When MgO10Sr4Ti3 (#119) is calculated with DFT-PBEsol, the atomic volume is 13 Å³ per atom. Experimentally, unstrained InO4V (Cmcm) has a volume of 13.53 Å³/atom (diffraction). When InO4V (#88) (ε_[110] = +0.75%, uniaxial) is calculated with MACE-MPA-0 (machine-learned potential), the atomic volume is 11 Å³ per atom. In experiments on InNi2 (P63/mmc) at ambient pressure, the volume is 13.56 Å³/atom (diffraction). We ran DFT-PBE on hexagonal InNi2 (#194) (at a pressure of 4 GPa) and found that its atomic volume is 14 Å³ per atom. When BiCuTe2 (#160) (at a pressure of 2 GPa) is calculated with DFT-PBE, the atomic volume is 32 Å³ per atom. Experiment gives CuInO2 (R-3m) at ambient pressure a volume of 13.60 Å³/atom (diffraction). We ran PET-OMAD-S (machine-learned potential) on CuInO2 (P4mm) (at 8 GPa) and found that its atomic volume is 11 Å³ per atom. When BaMg2P2 (#164) is calculated with DFT (LDA), the atomic volume is 24 Å³ per atom. When As2Mg4S (#187) is calculated with DFT (r2SCAN), the atomic volume is 26 Å³ per atom. When IrNi2 (#140) is calculated with PET-OMat-S (machine-learned potential), the atomic volume is 13 Å³ per atom. When Mg2TiSiO6 (R3) is calculated with r²SCAN+rVV10, the atomic volume is 9 Å³ per atom. When ordered InP0.5As0.5 (#156) (biaxially strained by +1% in the (0001) plane) is calculated with DFT-PBEsol, the atomic volume is 27 Å³ per atom. We ran DFT-PBE on Ga4P3Sb (Amm2) (+1% uniaxial strain along [100]) and found that its atomic volume is 23 Å³ per atom. We ran PET-OMAD-S+D3(BJ) (machine-learned potential) on Hf2PtS8Sn (#10) (ε_[100] = -2.4%, uniaxial) and found that its atomic volume is 19 Å³ per atom. In the lab, ClHg (I4/mmm) shows a volume of 27.35 Å³/atom (diffraction). When calomel (ClHg) is calculated with r²SCAN+D3(BJ), the atomic volume is 27 Å³ per atom. When Al2N3Sc (#156) is calculated with AM05, the atomic volume is 12 Å³ per atom. When In6AlP4As3 (R3m) (+1% uniaxial strain along [0001]) is calculated with DFT (LDA), the atomic volume is 26 Å³ per atom. We ran DFT (LDA) on Al4Te2SeS (P3m1) (at 2 GPa) and found that its atomic volume is 24 Å³ per atom. We ran PW91 on NbSi2Ti (#47) and found that its atomic volume is 15 Å³ per atom. We ran SevenNet-l3i5 (machine-learned potential) on CSi2O6 (C222) (at 2 GPa) and found that its atomic volume is 12 Å³ per atom. When MoW5 (#65) is calculated with EAM (force field), the atomic volume is 16 Å³ per atom. We ran DFT-PBE on AgCuNiSn (#216) (biaxially strained by +0.5% in the (001) plane) and found that its atomic volume is 15 Å³ per atom. We ran RPBE on L10 NiPt (AFM stacking of FM (110) layers) and found that its atomic volume is 14 Å³ per atom. Measurements on SbTi (P63/mmc) find a volume of 22.91 Å³/atom (diffraction). When NiAs-type SbTi (#194) is calculated with DFT-PBE, the atomic volume is 22 Å³ per atom. When CTaW (#156) is calculated with PET-OMat-S (machine-learned potential), the atomic volume is 13 Å³ per atom. When SnGeO4 (P-421m) is calculated with DFT-PBEsol, the atomic volume is 11 Å³ per atom.